Q: What does PBEsol give for CMoTi [P31m]?
A: The formation energy is -0.56 eV/atom.

Q: What does LDA give for As2GaIn2Sb [Imm2] (biaxial ε∥ = +1.5%, (001) plane)?
A: The calculated band gap is 0.00 eV.

Q: What does WC give for NbO6Pb2Sc [Amm2] (biaxial ε∥ = -0.5%, (001) plane) (remark: doubtful)?
A: The mean electron effective mass is 0.98 m_e.

Q: What does LDA give for O9Pb3Ti2Zr [P4mm] (under uniaxial strain of +1.6% in the [001] direction)?
A: The calculated band gap is 1.77 eV.

Task: estimate the EAM (force field) result for Co4FePt3 [I4/mmm] (biaxial ε∥ = +2%, (001) plane).
Answer: volume 12.3 Å³/atom

Q: What does PBEsol give for HfO8Si2Zr [I-4m2] (biaxial ε∥ = -3%, (001) plane)?
A: The mean in-plane stress, positive in tension is -13.70 GPa.

Task: estimate the PBE result for a two-dimensional crystal of Br4HgZn (in-plane εxx = εyy = +1.2%).
Answer: hole mass (harmonic mean over directions) 0.919 m_e, energy relative to the unstrained cell 1.603 meV/atom and mean in-plane stress, positive in tension 0.459 N/m

Q: What does PET-OMat-S (machine-learned potential) give for Cd3Mg4S4Se3 [R3m] (biaxial ε∥ = +1.2%, (11-20) plane)?
A: The volume is 26.3 Å³/atom.

Task: estimate the PBE result for AlCu [P4/mmm] (biaxial ε∥ = +2%, (110) plane) (remark: without LO-TO splitting).
Answer: highest zone-center phonon frequency 234 cm-1

Task: estimate the PBEsol result for Mg2PdZn [P4/mmm] (-0.5% uniaxial strain along [001]).
Answer: density of states within about 0.2 eV of the Fermi level 0.295 states/eV per atom

Task: estimate the MACE-MPA-0 (machine-learned potential) result for Ge2O8SiZr [C2].
Answer: volume 18.1 Å³/atom

Task: estimate the PET-OMat-S (machine-learned potential) result for a two-dimensional crystal of MoSSe.
Answer: formation energy -0.53 eV/atom

Task: estimate the PET-OMat-S (machine-learned potential) result for AgAl2Cu [P-6m2].
Answer: bulk modulus 99 GPa

Task: estimate the r²SCAN result for Pb3GeSn2 [P3m1].
Answer: density of states within about 0.2 eV of the Fermi level 0.178 states/eV per atom

Task: estimate the revPBE result for rock-salt NaCl [Fm-3m] (-1% uniaxial strain along [001]).
Answer: volume 24.3 Å³/atom
In experiments on unstrained NaCl (Fm-3m), the volume is 22.42 Å³/atom (295 K, diffraction).

Task: estimate the PBE result for Al4As3P [P-43m].
Answer: mean electron effective mass 0.31 m_e

Q: What does PBE give for LiO4V2 [P2_1/m]?
A: The volume is 11.1 Å³/atom.
Experimentally, LiO4V2 (Fd-3m) has a volume of 10.00 Å³/atom (295 K, diffraction).

Q: What does r²SCAN give for C6Hf2NbTa3 [Pm] (biaxial ε∥ = -3%, (001) plane)?
A: The density of states within about 0.4 eV of the Fermi level is 0.270 states/eV per atom, the energy relative to the unstrained cell is 43.24 meV/atom and the mean in-plane stress, positive in tension is -20.45 GPa.

Task: estimate the PBEsol result for ErSi2 [P6/mmm] (-1% uniaxial strain along [0001]).
Answer: mean transverse strain 0.574 %

Q: What does PBEsol give for MgIn2GeO6 [R3] (on the lattice of CdIn2GeO6)?
A: The mean distance to the nearest neighbour is 2.018 Å and the mean distance from the Mg site to its 3 nearest neighbours is 2.082 Å.

Q: What does PET-OMat-S+D3(BJ) (machine-learned potential) give for AsGa3Sb2 [I-4m2] (biaxial ε∥ = -1.5%, (001) plane)?
A: The volume is 26.4 Å³/atom.

Task: estimate the PBEsol result for Fe3Y [R-3m] (biaxial ε∥ = +1%, (0001) plane).
Answer: net magnetic moment 1.23 μB/atom
As measured, unstrained Fe3Y (R-3m) has a saturation moment per atom of 1.31 μB.

Task: estimate the LDA result for IrSi2V [Pmc2_1].
Answer: formation energy -0.43 eV/atom

Task: estimate the PBEsol result for CdZnTe2 [P-4m2] (-0.5% uniaxial strain along [100]).
Answer: volume 30.9 Å³/atom

Q: What does LDA give for MoRu [P-6m2] ((0001) biaxial strain, ε∥ = +1.6%, ε⊥ = 0)?
A: The density of states within about 0.2 eV of the Fermi level is 0.957 states/eV per atom, the mean Fermi velocity is 4.841 10⁵ m/s, the energy relative to the unstrained cell is 16.42 meV/atom and the mean in-plane stress, positive in tension is 10.88 GPa.

Q: What does PBEsol give for a sheet of GeSe (+2% uniaxial strain in its plane, at right angles to a shortest lattice vector)?
A: The electron affinity is 3.50 eV.

Q: What does PBEsol give for zinc-blende GeSi?
A: The density is 3.897 g/cm³, the mean distance to the nearest neighbour is 2.406 Å, the lattice constant a is 5.557 Å and the shortest distance from Si to another atom is 2.406 Å.

Task: estimate the SevenNet-l3i5 (machine-learned potential) result for CoMnSe [F-43m] (remark: without LO-TO splitting).
Answer: highest zone-center phonon frequency 200 cm-1

Q: What does PBEsol give for a two-dimensional crystal of nickel(II) metavanadate (in-plane εxx = εyy = +1%)?
A: The ionization energy is 6.03 eV.

Task: estimate the SevenNet-0 (machine-learned potential) result for layered lithium cobaltate.
Answer: volume 8.2 Å³/atom
Measurements on it find a volume of 8.04 Å³/atom (298 K, diffraction).

Task: estimate the PBE result for Al2As4Ga3P [R3m] (+2% strain along the [0001] axis, no transverse cell relaxation).
Answer: mean distance to the nearest neighbour 2.466 Å, shortest distance from P to its first shell of neighbours 2.417 Å and longest distance from P to its first shell of neighbours 2.451 Å

Task: estimate the HSE06@PBE result for wurtzite indium(III) phosphide (under uniaxial strain of -0.8% in the [1-100] direction).
Answer: calculated smallest direct gap 1.399 eV
Measurements on InP (P63mc) find a band gap of 1.42 eV (nanostructure, 300 K, photoluminescence).